Computed values

Task: estimate the WC result for cubic AlGaNi$_2$(110) surface in Fm-3m (6.1 Å thick film).
Answer: work function 4.7 eV

Q: What does GGA-PBEsol give for rhombohedral GaN$_4$ScY$_2$(11-20) surface in R3m (4.9 Å thick film)?
A: The ionization potential (IP) is 3.4 eV.

Task: estimate the GGA-PBE result for a (110) slab of tiemannite (HgSe) (8.9 Å thick film).
Answer: mean nearest-neighbour distance 2.627 Å, z$_{max}$ − z$_{min}$ of the slab's atomic positions 7.104 Å and closest atom–atom distance 2.627 Å

Q: What does r2SCAN meta-GGA give for monoclinic O$_5$TaV(010) surface in P2$_1$/m (3.7 Å thick film)?
A: The CBM depth below vacuum is 4.9 eV.

Task: estimate the PW91 result for cubic C$_4$TaZr$_3$ in Pm-3m (remark: doubtful: it includes the strain energy of another functional's geometry).
Answer: mixing energy relative to TaC and ZrC in the Fm-3m structure -15.46 meV/atom

Q: What does GGA-PBE give for orthorhombic AlGa$_3$N$_{10}$Sc$_6$ in Amm2?
A: The heat of formation is -1.2 eV/atom.

Task: estimate the DFT-LDA result for the (100) surface of LaNi2P2 in I4/mmm (8.0 Å film).
Answer: work function 4.1 eV

Task: estimate the MACE-MPA-0 (machine-learned potential) result for a neutral S-on-Se antisite defect (S$_{\mathrm{Se}}$) in trigonal Hf$_2$S$_3$Se in P3m1 (24-atom cell, chemical potentials of the pure elements) (remark: doubtful: it includes the strain energy of another functional's geometry).
Answer: E$_f$ -0.3 eV

Q: What does BKS (force field) give for the (001) surface of α-cristobalite SiO2 in P43212 (12.0 Å film)?
A: The surface energy γ is 3.1 J m⁻².
In experiments on SiO2 (amorphous), the mean surface energy is 0.259 J/m² (296 K, surface enthalpy, dried precipitated silica gel, heat of solution calorimetry).

Task: estimate the r2SCAN meta-GGA result for a neutral Zn-on-Sn antisite defect (Zn$_{\mathrm{Sn}}$) in normal spinel O$_4$SnZn$_2$ (28-atom cell, chemical potentials of the pure elements).
Answer: E$_f$ 3.5 eV

Q: What does LDA+U give for a sheet of SnCuO2 in P4mm (3 layers) (remark: doubtful)?
A: The work function is 5.6 eV.

Q: What does DFT-LDA give for rhombohedral CoO$_2$Pt(11-20) surface in R-3m (4.2 Å thick film)?
A: The work function is 4.9 eV.

Q: What does PET-OMAD-S (machine-learned potential) give for rocksalt CZr in Fm-3m?
A: The bulk elastic modulus is 230 GPa.
Measurements on it find a bulk modulus of 206 GPa (298 K).

Q: What does GGA-PBEsol give for tetragonal LaSbTe in P4/nmm?
A: The volume per atom is 30 Å3/atom.

Q: What does GGA-PBE give for cubic GaLi$_2$Rh(110) surface in F-43m (6.3 Å thick film) (remark: doubtful: it includes the strain energy of another functional's geometry)?
A: The surface energy γ is 1.0 J m⁻².

Task: estimate the GGA-PBEsol result for rhombohedral NiPd in R-3m.
Answer: D(E) averaged from about 0.2 eV below to about 0.2 eV above E$_F$ 1.593 states/eV per atom, Fermi velocity averaged over the Fermi surface 2.916 10⁵ m/s, DOS spin polarization near E$_F$ -76.20 % and largest on-site spin moment 0.803 Bohr magnetons

Q: What does PW91 give for rhombohedral Cd$_4$HgTe$_5$(11-20) surface in R3m (4.6 Å thick film)?
A: The ionization potential (IP) is 5.2 eV.

Task: estimate the GGA-PBE result for hexagonal MoRu(11-20) surface in P-6m2 (6.9 Å thick film).
Answer: work function 4.1 eV

Task: estimate the DFT-LDA result for trigonal AsIn$_3$P$_2$(11-20) surface in P3m1 (6.3 Å thick film) (remark: doubtful: it includes the strain energy of another functional's geometry).
Answer: surface energy γ 0.8 J m⁻²

Task: estimate the GGA-PBEsol result for matlockite-type BaClH(100) surface (8.7 Å thick film).
Answer: ionization potential (IP) 4.8 eV

Task: estimate the GGA-PBEsol result for the (11-20) surface of PbSnSeTe in R3m (4.4 Å film).
Answer: mean nearest-neighbour distance 2.809 Å, z$_{max}$ − z$_{min}$ of the slab's atomic positions 2.209 Å and closest atom–atom distance 2.729 Å

Task: estimate the r2SCAN meta-GGA result for tetragonal SbTeTh(100) surface in P4/nmm (6.6 Å thick film).
Answer: D(E) averaged from about 0.2 eV below to about 0.2 eV above E$_F$ 0.427 states/eV per atom

Task: estimate the GGA-PBE result for the (100) surface of TaNbSe8 in P422 (12.0 Å film).
Answer: work function 5.2 eV

Q: What does HSE06 hybrid DFT give for a slab model of the (010) surface of Cd$_2$O$_4$Sn (thickness ~10 Å, Mg replacing the outermost Cd atoms)?
A: The CBM depth below vacuum is 4.8 eV.

Task: estimate the r2SCAN meta-GGA result for rocksalt PbSe(110) surface (8.6 Å thick film).
Answer: CBM depth below vacuum 3.4 eV
When PbSe (Fm-3m) is measured, the electron affinity is 4.2 eV.

Task: estimate the GGA-PBEsol result for a neutral Fe monovacancy (V$_{\mathrm{Fe}}$) in a sheet of FePS$_3$ (30 atoms per supercell).
Answer: net magnetic moment of the simulation cell (spin only) 2 Bohr magnetons and largest on-site spin moment 0.438 Bohr magnetons

Task: estimate the r2SCAN meta-GGA result for hexagonal CN$_2$TiW$_2$(11-20) surface in P-6m2 (8.6 Å thick film).
Answer: work function 4.5 eV

Task: estimate the SevenNet-0 (machine-learned potential) result for hexagonal GePdTi in P-62m.
Answer: volume per atom 16 Å3/atom
In experiments on it, the volume is 15.52 Å³/atom (293 K, diffraction).

Q: What does HSE06 hybrid DFT give for a neutral O monovacancy (V$_{\mathrm{O}}$) (next to 2 Ge) in monoclinic GeO$_3$Pb in C2/m (30 atoms per supercell) (remark: doubtful)?
A: The calculated largest spacing between adjacent energy levels near the Fermi level is 0.819 eV.
Experimentally, GeO3Pb (phase not stated) has an optical gap of 3.94 eV (powder, nanostructure, flower-like microstructures of nanorods 100-300 nm wide, optical absorption edge).

Task: estimate the GGA-PBE result for SiGe3O8 in C2.
Answer: effective mass of electrons 0.52 m_e

Q: What does PBE+D3(BJ) give for orthorhombic MoSeTe in Pnma?
A: The heat of formation is -0.4 eV/atom.

Task: estimate the GGA-PBEsol result for monoclinic AlHf$_5$N$_8$ in Pm (short dopant–dopant distance) (remark: doubtful: the moment doesn't fit the electron count, so bands are partly filled on this k-mesh).
Answer: net magnetic moment of the simulation cell (spin only) 0.550 Bohr magnetons and largest on-site spin moment 0.060 Bohr magnetons